{"compound": "InScO3", "space_group": "P63/mmc", "method": "MACE-MPA-0 (machine-learned potential)", "remark": "without LO-TO splitting", "top optical phonon [cm⁻¹]": 567}
{"compound": "orthorhombic tungsten monoboride", "method": "r2SCAN", "lattice constant a [Å]": 3.164, "lattice constant b [Å]": 8.463, "lattice constant c [Å]": 3.099, "density [g/cm³]": 15.58, "mean distance to the nearest neighbour [Å]": 2.095, "shortest distance from B to its first shell of neighbours [Å]": 1.866, "observed": "a = 3.135, b = 8.454, c = 3.066 Å (on the paper's own axes), density = 16 g/cm³ (β)"}